[GGA-PBEsol] BaMn2Sb2 [I4/mmm], +1.2% strain applied along the [110] axis (remark: not the ground state): net magnetization = 1.42 μB per atom
[GGA-PBE] FeCo2C [Pnma]: net magnetization = 1.00 μB per atom
[DFT-LDA] MoVS4 [P-6m2], (0001) biaxial strain, ε = +3%: net magnetization = 0.10 μB per atom
[DFT-LDA] LaMnRuSi2 [I-4m2]: net magnetization = 0.47 μB per atom
[GGA-PBE] Fe6GeAs [R-3m]: net magnetization = 1.36 μB per atom
[GGA-PBEsol] MnRuP2 [P-6m2], at 3 GPa: net magnetization = 0.00 μB per atom
[GGA-PBE] Lu3Cr6NiC2 [Cmcm]: net magnetization = 0.00 μB per atom
[WC] Sr2ZrRuO6 [C2/m]: net magnetization = 0.20 μB per atom
[r2SCAN meta-GGA] MnAl2B6 [R-3m]: net magnetization = 0.38 μB per atom
[r2SCAN meta-GGA] NbTiO4 [I-4m2]: net magnetization = 0.13 μB per atom
[GGA-PBE] MoFe [Cmme], +2% strain applied along the [100] axis: net magnetization = 1.05 μB per atom
[GGA-PBEsol] FeCo4 [C2/m], +2% uniaxial strain along [100]: net magnetization = 1.79 μB per atom; vs measured: unstrained Fe0.2Co0.8 (alloy): saturation moment per atom = 1.95 μB
[PBE+U] CaCo2Si2O8 [P1]: net magnetization = 0.61 μB per atom
[DFT-LDA] Fe2CoNi [P2/m]: net magnetization = 1.86 μB per atom
[r2SCAN meta-GGA] LiMgPdSn-type MnFeCoGe: net magnetization = 1.01 μB per atom; vs measured: saturation moment per atom = 1.05 μB (polycrystal, 3 K, vibrating sample magnetometry)
[r2SCAN meta-GGA] Mn6AuGaC2 [P4/mmm], (100) biaxial strain, ε = -0.5%: net magnetization = 1.84 μB per atom
[DFT-LDA] CoAuCuIn [F-43m], (110) biaxial strain, ε = -1.2% (remark: doubtful): net magnetization = 0.09 μB per atom
[HSE06 hybrid DFT] HfW2VO8 [P-4m2]: net magnetization = 0.10 μB per atom
[PBE+U] VSSe, sheet, -1% biaxial strain in its plane: net magnetization = 0.33 μB per atom
[B3LYP] rutile-type nickel fluoride: net magnetization = 0.00 μB per atom
[GGA-PBE] MnFePd6 [Fm-3m], at the lattice parameters of MnFeNi6: net magnetization = 0.99 μB per atom
[DFT-LDA] ZrNbTi2O8 [C222], (010) biaxial strain, ε = +2.4%: net magnetization = 0.00 μB per atom
[GGA-PBE] Heusler MnCo2Si [Fm-3m], at the lattice parameters of MnCo2Ge: net magnetization = 1.25 μB per atom; vs measured: unstrained MnCo2Si (L2_1 full Heusler, Fm-3m): saturation moment per atom = 1.268 μB (4 K, neutron diffraction)
[GGA-PBE] manganese dioxide (MnO2) [P4_2nm], (001) biaxial strain, ε = +2%: net magnetization = 0.00 μB per atom
[GGA-PBE] Co2AlNi [P-6m2]: net magnetization = 0.85 μB per atom
[GGA-PBEsol] MnBiS2Cl [C2/m], (001) biaxial strain, ε = +2%: net magnetization = 1.00 μB per atom
[r2SCAN meta-GGA] FeCo3 [Pmmm]: net magnetization = 2.00 μB per atom
[r2SCAN meta-GGA] chromium antimonide (CrSb) [Pnma], at a pressure of 10 GPa: net magnetization = 1.33 μB per atom
[WC] gadolinium oxide (Gd2O3) [P-4m2]: net magnetization = 2.80 μB per atom
[HSE06 hybrid DFT] SrPbNd4O8 [Amm2], (010) biaxial strain, ε = +1.5%: net magnetization = 0.86 μB per atom
[GGA-PBE] CoNiO3 [R-3], (0001) biaxial strain, ε = -4.5%: net magnetization = 0.20 μB per atom
[GGA-PBE] Co2Ni3Cu2 [R3m], -3% equibiaxial strain in (0001), other strain components zero: net magnetization = 0.69 μB per atom